DFT results

Calculations on PtIn2 (Fm-3m) with SevenNet-l3i5 (machine-learned potential) yield a longitudinal acoustic velocity (polycrystalline average) of 3.325 km s⁻¹, a transverse acoustic velocity vT in polycrystalline form of 1.326 km s⁻¹ and a Debye temperature derived from elastic moduli of 157.9 K.
Experiment gives ZnO (P63mc) a transverse speed of sound of 2945 m/s, or 2.945 km/s (single crystal, thickness shear mode) and a Debye temperature of 414 K (calorimetric, T→0 limit from published cryogenic heat capacities). Experiment gives ZnO (hexagonal, point group 6mm, P63mc) a longitudinal speed of sound of 6400 m/s (single crystal, extensional mode). With PBEsol+D3(BJ), we obtain for rock-salt ZnO (Fm-3m) a longitudinal acoustic velocity (polycrystalline average) of 6.521 km s⁻¹, a transverse acoustic velocity vT in polycrystalline form of 3.291 km s⁻¹ and a Debye temperature derived from elastic moduli of 518.4 K.